Computed values

* RuCu [P4/mmm]: MACE-MPA-0 (machine-learned potential) volume 13 Å³/atom
* In2GaAlSb4 [P-4m2], +2.4% biaxial strain in the (001) plane: MACE-MPA-0 (machine-learned potential) volume 33 Å³/atom
* L12 Al3Y: AM05 volume 19 Å³/atom
* MoS10Sn4 [P-3m1], at a pressure of 2 GPa: rVV10 volume 21 Å³/atom
* ordered ZnSn0.5Ge0.5O3 [R3]: rigid-ion Morse (force field) volume 10 Å³/atom
* daubréelite (Cr2FeS4), (001) biaxial strain, ε = -1%: PBE (remark: not the ground state) volume 18 Å³/atom [expt.: unstrained Cr2FeS4 (Fd-3m): volume = 17.85 Å³/atom (diffraction)]
* CaPb2Sn [P4/mmm]: PBEsol volume 28 Å³/atom
* As2CdSn [P-4m2]: PBEsol volume 28 Å³/atom
* MoReTe4 [C2/m], +2.4% uniaxial strain along [010]: rev-vdW-DF2 volume 25 Å³/atom
* LiNbO3-type MgO3Sn, uniaxial [0001] strain of -2%: rigid-ion Morse (force field) volume 11 Å³/atom
* t-HfO2, (001) biaxial strain, ε = +2%: PBEsol volume 11 Å³/atom [expt.: unstrained HfO2 (P21/c): volume = 11.53 Å³/atom (diffraction)]
* C2PbSi [P3m1], (10-10) biaxial strain, ε = -1.5%: PBE volume 14 Å³/atom
* TiSe [Pm-3m]: PW91 volume 17 Å³/atom [expt.: TiSe (P63/mmc): volume = 17.06 Å³/atom (diffraction)]
* CHf2N2V [Immm]: PET-MAD-S 1.6 (machine-learned potential) volume 11 Å³/atom
* TiVO4 [P21/c], +1.5% biaxial strain in the (001) plane: MACE-MPA-0 (machine-learned potential) volume 11 Å³/atom
* PbSiAs2 [R3m]: LDA volume 28 Å³/atom
* MgO3Zn2 [P3m1], (0001) biaxial strain, ε = +1.5%: LDA volume 12 Å³/atom
* ZrSi3O8 [R3m], at 1 GPa: rigid-ion Morse (force field) volume 20 Å³/atom
* ordered Mg0.5Zn0.5SiO3 [C2/c]: MACE-MPA-0+D3(BJ) (machine-learned potential) volume 11 Å³/atom
* GePdPt3Si3 [Pm], (100) biaxial strain, ε = -1.5%: r2SCAN volume 15 Å³/atom
* NOZr2 [R-3m], at a pressure of 2.5 GPa: PBEsol volume 12 Å³/atom
* ordered Hf0.4Zr0.6N [R-3m]: PET-OMAD-S (machine-learned potential) volume 12 Å³/atom
* ordered Ge0.5Si0.5O2 [P63]: PBE volume 17 Å³/atom
* CSi4 [Cm], (0001) biaxial strain, ε = -0.5%: GFN1-xTB (tight binding) volume 17 Å³/atom